Simulation summary

Au1 Sn1 in No. 191, 3 + 3 superlattice / PET-OMat-S (machine-learned potential) / V/N: 23.7 Å^3/atom [lab value: Au1 Sn1 (P63/mmc): volume 22.35 Å³/atom (diffraction)]
Al1 Sc1 Zr1 in No. 156, 4 + 4 superlattice / LDA / formation energy: -0.37 eV/atom
KBiSTe in P21/m / MACE-MPA-0 (machine-learned potential) / V/N: 32.5 Å^3/atom
Co1 Ir1 Mo2 Rh2 Ta2 in No. 47, 2 + 2 superlattice / HSE12 / density of states within about 0.4 eV of the Fermi energy: 0.529 states/eV per atom
Fe1 Ge1 La1 in No. 129 / HSE06 / theoretical energy band gap: 0.00 eV
Al1 B4 Ti1 in No. 191, 2 + 2 superlattice / RPA@r2SCAN / formation energy: -0.52 eV/atom
B19 TiPd / RPA@PBEsol (remark: doubtful: it includes the strain energy of another functional's geometry) / formation energy: -0.57 eV/atom
Ir4 Sb4 Sc1 Ta2 Y1 in No. 6, 1 + 1 superlattice / r2SCAN / V/N: 20.9 Å^3/atom